DFT results

According to PBEsol, Zr2MnIr2NiAl2 (space group P-4m2) has a density of states N(E) averaged over approximately EF ± 0.2 eV of 0.538 states/eV per atom, a G_VRH of 76.52 GPa, a Young's modulus (Voigt–Reuss–Hill average) of 203.6 GPa, a C11 of 314.1 GPa, a C12 of 124.3 GPa and a C13 of 162.3 GPa.

According to MACE-MPA-0 (machine-learned potential), Cu2PtNiAl4 (space group Pmmm) (remark: doubtful: it relaxed to a cell whose proportions differ from the given one's by over 8%) has a mean atomic volume of 13 Å³ per atom.

According to r2SCAN, ordered Rb2Cd0.5Zn0.5Sn (space group C2/m) has a bulk modulus B of 14 GPa.

At the PBEsol+DMFT level, B20 manganese silicide (+1.5% [001] uniaxial strain, lateral dimensions fixed) shows a largest persistent d-electron local moment in the paramagnet of 0.694 μ_B, a largest instantaneous d-shell magnetic moment of 1.977 μ_B and a mass enhancement m*/m of 1.853.

In the lab, unstrained Bi4Se3 (R-3m) shows a volume of 30.08 Å³/atom (diffraction). According to PET-OMat-S+D3(BJ) (machine-learned potential), laitakarite (Bi4Se3) (-1.2% uniaxial strain parallel to [0001]) has a mean atomic volume of 30 Å³ per atom.

At the HSE06 level, Ti3MoRu3Co (space group P4mm) ((100) plane strained biaxially by +3%, remaining dimensions unchanged) (remark: doubtful) shows a ΔE vs. the undeformed cell of 40.51 meV atom⁻¹ and a mean biaxial stress (tension positive) of 14.32 GPa.

At the PET-OMAD-S (machine-learned potential) level, V3C (space group Pmmn) shows a bulk modulus B of 204 GPa.

According to SevenNet-0 (machine-learned potential), Mg4Zr4Pd7Pt (space group Cm) has a formation energy from the elements of -0.7 eV/atom.